Simulation summary

We ran rSCAN on monoclinic CaGe2S5Si (space group Cm) (remark: doubtful: it includes the strain energy of another functional's geometry) and found that its formation energy per atom is -0.69 eV atom⁻¹.
When anatase-type tin dioxide (constrained to the ZrO2 lattice) is calculated with GW (G0W0 from PBE), the computed direct band gap is 2.940 eV. Experiment gives SnO2 (P42/mnm) a band gap of 3.5 eV (n-type electrode).
When monoclinic AlFeLa2O6 (space group C2/m) is calculated with revPBE, the computed Eg is 0.79 eV.
When monoclinic Co2GeSi (space group P21) (+3% uniaxial deformation along [100]) is calculated with PBE, the atomic volume is 11.8 A^3/atom.
When TmMn4C4 (space group P42/nmc) is calculated with PBE, the atomic volume is 9.2 A^3/atom.
We ran GFN1-xTB (tight binding) on cubic CuPt7 (space group Fm-3m) and found that its atomic volume is 16.8 A^3/atom. In the lab, it shows a volume of 14.77 Å³/atom (diffraction).
When 6H-silicon carbide (space group P63mc) is calculated with LDA, the atomic volume is 10.3 A^3/atom. In experiments on it, the volume is 10.36 Å³/atom (6-layer polytype, diffraction).
We ran PET-MAD-S 1.6 (machine-learned potential) on orthorhombic GaInN2 (space group Pmc21) (+1.5% uniaxial deformation along [010]) and found that its lowest zone-center optical phonon frequency (negative if imaginary) is 91.45 cm^-1.
We ran LDA on hexagonal BaCuP (space group P63/mmc) (+0.5% uniaxial deformation along [0001]) and found that its atomic volume is 22.1 A^3/atom.
When hexagonal Ga2SeTe (space group P63mc) (under biaxial strain of -3% in the (0001) plane) is calculated with LDA, the atomic volume is 25.1 A^3/atom.
We ran PET-OMat-S+D3(BJ) (machine-learned potential) on monoclinic O6TiWZn (space group Cm) (+2% uniaxial deformation along [100]) and found that its strain-induced change in total energy is 2.170 meV/atom and its σ (uniaxial, tension positive) is 2.892 GPa.
When tetragonal hafnium oxide is calculated with revPBE, the atomic volume is 11.6 A^3/atom. In experiments on HfO2 (P21/c), the volume is 11.53 Å³/atom (diffraction).
When tetragonal B2FePt (space group I-4m2) is calculated with PBEsol, the formation energy per atom is -0.15 eV atom⁻¹.
We ran HSE06@PBE on tetragonal Ga2S2Te (space group I41md) (under biaxial strain of +1.2% in the (001) plane) and found that its computed Eg is 2.92 eV.
We ran PBE on monoclinic RbOH (rubidium hydroxide) (space group P21/m) (under biaxial strain of -0.8% in the (001) plane) and found that its atomic volume is 18.2 A^3/atom.
When Ba3HfSn2S9 (space group Cmmm) is calculated with LDA (remark: doubtful: it includes the strain energy of another functional's geometry), the formation energy per atom is -1.37 eV atom⁻¹.
When Ti3VC2N2 (space group R-3m) is calculated with r2SCAN (remark: doubtful: it includes the strain energy of another functional's geometry), the formation energy per atom is -1.40 eV atom⁻¹.
When rhombohedral GaIn2O6Sc (space group R3) is calculated with PBE, the electron effective mass m* is 0.27 m_0.
When tetragonal Cu2O4Zn (space group I41/amd) (under biaxial strain of -1.5% in the (100) plane) is calculated with MACE-MPA-0+D3(BJ) (machine-learned potential), the atomic volume is 11.0 A^3/atom.
We ran revPBE on delta-tantalum nitride (space group Fm-3m) (remark: without LO-TO splitting) and found that its ω_max(Γ) is 387 cm^-1.
When a sheet of MgO (magnesium oxide) is calculated with MS2, the electron affinity is 1.82 eV.
When wurtzite zinc telluride (space group P63mc) is calculated with PBE, the atomic volume is 29.5 A^3/atom. In experiments on ZnTe (P63mc), the volume is 27.59 Å³/atom (diffraction).
We ran PET-MAD-S 1.6 (machine-learned potential) on PbFCl-type ClFSr (-1.5% uniaxial deformation along [100]) and found that its strain-induced change in total energy is 0.956 meV/atom and its σ (uniaxial, tension positive) is -0.996 GPa.
We ran PBE on tetragonal Nb8Ru4SnV (space group I4/mcm) and found that its atomic volume is 17.2 A^3/atom.
When rock-salt cesium chloride (space group Fm-3m) (+1% uniaxial deformation along [110]) is calculated with PBEsol, the mass density is 3.410 g/cc, the mean nearest-neighbour distance is 3.443 angstrom, the minimum distance from Cs to its nearest neighbors is 3.443 angstrom, the longest center-to-vertex distance in the Cs coordination polyhedron is 3.451 angstrom and the average Poisson strain is -0.354 %. Experiment gives unstrained CsCl (halite type, Fm-3m) a density of 3.23 g/cm³ (high-temperature phase).
When R8 silicon (under biaxial strain of -0.5% in the (0001) plane) is calculated with SevenNet-0 (machine-learned potential), the atomic volume is 18.2 A^3/atom. In the lab, unstrained Si (Fd-3m) shows a volume of 20.02 Å³/atom (diffraction).
When a sheet of MoS2 (molybdenum disulfide) (in-plane uniaxial ε = +1.6%, ⊥ shortest lattice translation) is calculated with LDA (remark: without LO-TO splitting), the ω_max(Γ) is 474 cm^-1.
We ran LDA on monoclinic Ni2PtRuSi4 (space group Pm) and found that its electronic DOS in a window of about ±0.2 eV centered on the Fermi energy is 0.276 states/eV per atom.
When tetragonal CuMo9NiPt (space group P4mm) is calculated with MACE-MPA-0 (machine-learned potential), the formation energy per atom is 0.06 eV atom⁻¹.
We ran PBEsol on rhombohedral Al4InP5 (space group R3m) (-0.5% uniaxial deformation along [0001]) and found that its directionally averaged hole effective mass (harmonic mean) is 0.361 m_0, its strain-induced change in total energy is 0.235 meV/atom and its σ (uniaxial, tension positive) is -0.688 GPa.
When trigonal Ga2NP (space group P3m1) is calculated with LDA, the atomic volume is 15.3 A^3/atom.
When rhombohedral Ge3Si2 (space group R3m) is calculated with Tersoff (force field), the atomic volume is 21.5 A^3/atom.